trigonal Pb6S5Se (space group No. 164) by r²SCAN -> elastic stiffness constant C33 83.91 GPa, elastic stiffness constant C44 46.66 GPa, Poisson's ratio (Voigt–Reuss–Hill average) 0.265, polycrystalline longitudinal sound velocity 3.622 km/s, aggregate shear-wave velocity VS 2.048 km/s, Debye temperature ΘD from the average sound velocity 225.8 K
tetragonal Ca4Bi2O (space group No. 139) by r2SCAN+rVV10 -> elastic stiffness constant C33 91.28 GPa, elastic stiffness constant C44 28.46 GPa, Poisson's ratio (Voigt–Reuss–Hill average) 0.223, polycrystalline longitudinal sound velocity 4.252 km/s, aggregate shear-wave velocity VS 2.538 km/s, Debye temperature ΘD from the average sound velocity 282.0 K
1T-PtSe2 (space group P-3m1) by DFT-LDA -> elastic stiffness constant C33 69.59 GPa, elastic stiffness constant C44 43.34 GPa; vs experiment: PtSe2 (layered, P-3m1): C33 = 31.8 GPa (film, low-frequency Raman and coherent phonon spectroscopy)
1T-HfSe2 by rev-vdW-DF2 -> elastic stiffness constant C33 39.18 GPa, elastic stiffness constant C44 11.50 GPa
trigonal AlCu2InO4 (space group No. 164) by GGA-PBE -> elastic stiffness constant C33 406.7 GPa, elastic stiffness constant C44 26.55 GPa, Poisson's ratio (Voigt–Reuss–Hill average) 0.347, polycrystalline longitudinal sound velocity 5.952 km/s, aggregate shear-wave velocity VS 2.879 km/s, Debye temperature ΘD from the average sound velocity 418.6 K
1T-SnSe2 (space group No. 164) by PBE+D3(BJ) -> elastic stiffness constant C33 30.83 GPa, elastic stiffness constant C44 10.75 GPa, Poisson's ratio (Voigt–Reuss–Hill average) 0.260
tetragonal K2ClBr (space group No. 123) by GGA-PBE -> elastic stiffness constant C33 43.10 GPa, elastic stiffness constant C44 3.11 GPa, Poisson's ratio (Voigt–Reuss–Hill average) 0.312, polycrystalline longitudinal sound velocity 3.200 km/s, aggregate shear-wave velocity VS 1.673 km/s, Debye temperature ΘD from the average sound velocity 178.2 K
rhombohedral Ga3AlN4 (space group No. 166) by r²SCAN -> elastic stiffness constant C33 594.3 GPa, elastic stiffness constant C44 148.4 GPa, Poisson's ratio (Voigt–Reuss–Hill average) 0.219, polycrystalline longitudinal sound velocity 8.528 km/s, aggregate shear-wave velocity VS 5.114 km/s, Debye temperature ΘD from the average sound velocity 807.0 K
trigonal Al3PAsSb (space group No. 156) by GGA-PBEsol -> elastic stiffness constant C33 135.0 GPa, elastic stiffness constant C44 31.43 GPa, directionally averaged hole effective mass (harmonic mean) 0.245 m0
tetragonal Ga2AlSb3 (space group No. 119) by GGA-PBEsol -> elastic stiffness constant C33 80.72 GPa, elastic stiffness constant C44 38.19 GPa, Poisson's ratio (Voigt–Reuss–Hill average) 0.257, theoretical Vickers hardness (Hv, empirical model) 4.587 GPa, polycrystalline longitudinal sound velocity 4.267 km/s, aggregate shear-wave velocity VS 2.440 km/s
tetragonal Rb2CaZnF6 (space group No. 123) by DFT-LDA -> elastic stiffness constant C33 164.2 GPa, elastic stiffness constant C44 30.46 GPa
A-type Y2O3 by GGA-PBE -> elastic stiffness constant C33 172.1 GPa, elastic stiffness constant C44 77.14 GPa, Poisson's ratio (Voigt–Reuss–Hill average) 0.362, polycrystalline longitudinal sound velocity 6.017 km/s, aggregate shear-wave velocity VS 2.799 km/s, Debye temperature ΘD from the average sound velocity 391.6 K; vs experiment: Y2O3 (Ia-3): Poisson's ratio = 0.299 (polycrystal, 99.7% dense, ultrasonic), transverse speed of sound = 3.712 km/s (polycrystal, 99.7% dense, ultrasonic); Y2O3 (bixbyite, Ia-3): Debye temperature = 460 K; Y2O3 (cubic, Ia-3): longitudinal speed of sound = 6.66 km/s (polycrystal, 298 K, resonance)
W3MoO12 (space group P4/mmm) by GGA-PBEsol -> elastic stiffness constant C33 631.2 GPa, elastic stiffness constant C44 67.62 GPa, Poisson's ratio (Voigt–Reuss–Hill average) 0.275, polycrystalline longitudinal sound velocity 8.054 km/s, aggregate shear-wave velocity VS 4.485 km/s, Debye temperature ΘD from the average sound velocity 620.5 K
trigonal HfSSe (space group No. 156) by PBE+D3(BJ) -> elastic stiffness constant C33 44.53 GPa, elastic stiffness constant C44 12.87 GPa, Poisson's ratio (Voigt–Reuss–Hill average) 0.210
trigonal WSSe (space group No. 164) by GFN1-xTB (tight binding) -> elastic stiffness constant C33 80.59 GPa, elastic stiffness constant C44 14.53 GPa, Poisson's ratio (Voigt–Reuss–Hill average) 0.232
wurtzite GaN (space group P63mc) by GGA-PBE -> elastic stiffness constant C33 354.1 GPa, elastic stiffness constant C44 89.28 GPa, Poisson's ratio (Voigt–Reuss–Hill average) 0.246, theoretical Vickers hardness (Hv, empirical model) 15.77 GPa, polycrystalline longitudinal sound velocity 7.242 km/s, aggregate shear-wave velocity VS 4.204 km/s; vs experiment: C33 = 398 GPa (wurtzite, single crystal, bulk), C44 = 105 GPa (wurtzite), Poisson's ratio = 0.23 (biaxial strain, survey of literature data, x-ray lattice strain), microindentation hardness = 10.2 GPa (wurtzite), longitudinal speed of sound = 7.8 km/s (from the single-crystal elastic constants), transverse speed of sound = 4.444 km/s (single crystal, average of measured single-crystal elastic constants)
tetragonal ThBiTe (space group No. 129) by GGA-PBEsol -> elastic stiffness constant C33 124.1 GPa, elastic stiffness constant C44 27.98 GPa, Poisson's ratio (Voigt–Reuss–Hill average) 0.320, polycrystalline longitudinal sound velocity 3.315 km/s, aggregate shear-wave velocity VS 1.707 km/s, Debye temperature ΘD from the average sound velocity 182.9 K
trigonal ScInAlN3 (space group No. 156) by optB88-vdW -> elastic stiffness constant C33 412.1 GPa, elastic stiffness constant C44 103.4 GPa
tetragonal Hf2GeSiO8 (space group No. 82) by GGA-PBEsol -> elastic stiffness constant C33 356.3 GPa, elastic stiffness constant C44 83.65 GPa, Poisson's ratio (Voigt–Reuss–Hill average) 0.315, polycrystalline longitudinal sound velocity 6.850 km/s, aggregate shear-wave velocity VS 3.559 km/s, Debye temperature ΘD from the average sound velocity 552.3 K
hexagonal NbMoW2S4Se4 (space group No. 187) by GFN1-xTB (tight binding) -> elastic stiffness constant C33 99.56 GPa, elastic stiffness constant C44 6.72 GPa
wurtzite AlSb (space group P63mc) by r²SCAN -> elastic stiffness constant C33 119.2 GPa, elastic stiffness constant C44 25.60 GPa, Poisson's ratio (Voigt–Reuss–Hill average) 0.261, theoretical Vickers hardness (Hv, empirical model) 4.793 GPa, polycrystalline longitudinal sound velocity 4.844 km/s, aggregate shear-wave velocity VS 2.756 km/s; vs experiment: AlSb (F-43m): Knoop hardness = 4 GPa, longitudinal speed of sound = 4.85 km/s (298 K), transverse speed of sound = 2.84 km/s; AlSb (zincblende, F-43m): Poisson's ratio = 0.33
calcite-type GaBO3 (space group R-3c) by DFT-LDA -> elastic stiffness constant C33 286.2 GPa, elastic stiffness constant C44 96.16 GPa, Poisson's ratio (Voigt–Reuss–Hill average) 0.276, polycrystalline longitudinal sound velocity 8.547 km/s, aggregate shear-wave velocity VS 4.752 km/s, Debye temperature ΘD from the average sound velocity 775.4 K
trigonal InBPSb (space group No. 156) by GGA-PBE -> elastic stiffness constant C33 188.5 GPa, elastic stiffness constant C44 32.76 GPa, Poisson's ratio (Voigt–Reuss–Hill average) 0.233, theoretical Vickers hardness (Hv, empirical model) 6.816 GPa, polycrystalline longitudinal sound velocity 5.000 km/s, aggregate shear-wave velocity VS 2.949 km/s
trigonal Sc2InN3 (space group No. 164) by DFT-LDA -> elastic stiffness constant C33 403.2 GPa, elastic stiffness constant C44 111.8 GPa, Poisson's ratio (Voigt–Reuss–Hill average) 0.243, polycrystalline longitudinal sound velocity 8.107 km/s, aggregate shear-wave velocity VS 4.723 km/s, Debye temperature ΘD from the average sound velocity 692.8 K